{"compound": "intermetallic Y3Ru2Ni", "space_group": "P4/mmm", "system": "under biaxial strain of +2% in the (110) plane", "method": "DFT-PBEsol", "V/N [Å^3/atom]": 19.2}
{"compound": "ZrS (zirconium monosulfide)", "space_group": "P4/nmm", "system": "under biaxial strain of -1.6% in the (110) plane", "method": "optB88-vdW", "V/N [Å^3/atom]": 17.6, "observed": "unstrained ZrS (P4/nmm): volume = 19.88 Å³/atom (diffraction)"}